First-principles data

r2SCAN predicts that PdNi₅Se₈ (palladium nickel selenide) in F4̄3m, no. 216 has an a-axis length of 10.04 Å, a density of 6.769 g cm⁻³, a mean distance to the closest neighbouring atom of 2.365 Å and an average distance from Se to its 4 nearest neighbors of 2.395 Å. r2SCAN predicts that manganese replacing iron in FeNi₂W intermetallic in P4/mmm, no. 123 (25% Mn) has an a-axis length of 3.503 Å, a lattice constant c of 3.758 Å, an average distance from the dopant site to its 12 nearest neighbors of 2.539 Å and a relative change in volume per atom of 0.278 %. r2SCAN gives V₁₅Rh intermetallic in Pm3̄m, no. 221 an a-axis length of 5.955 Å. r2SCAN gives Pb₇SnSe₃Te₅ in P1, no. 1 an a-axis length of 4.518 Å, a unit cell dimension b of 7.818 Å and a lattice constant c of 15.60 Å. r2SCAN gives copper(I) tetracyanoborate (CuBC₄N₄) in P4̄3m, no. 215 an a-axis length of 5.387 Å. Measurements on it find a = 5.431 Å (X-ray diffraction). r2SCAN gives magnesium replacing silver in Au₆Ag₂Zn₃ intermetallic in C2/m, no. 12 (1 in 6) (remark: doubtful: the k-mesh, or the interpolation on it, may be too coarse) an a-axis length of 9.501 Å, a unit cell dimension b of 3.738 Å and a lattice constant c of 10.62 Å. r2SCAN predicts that Y₂Ir₃GaSi₄ (yttrium iridium gallium silicide) in P4̄m2, no. 115 has an a-axis length of 4.085 Å and a lattice constant c of 10.09 Å. r2SCAN predicts that δ-Pd2Al3 in P-3m1 has an a-axis length of 4.220 Å, a lattice constant c of 5.155 Å, a density of 6.136 g cm⁻³, a mean distance to the closest neighbouring atom of 2.530 Å and an average distance from Pd to its 11 nearest neighbors of 2.686 Å. Experiment gives it a = 4.219, c = 5.161 Å (D5_13) and a density of 6.132 g/cm³ (X-ray).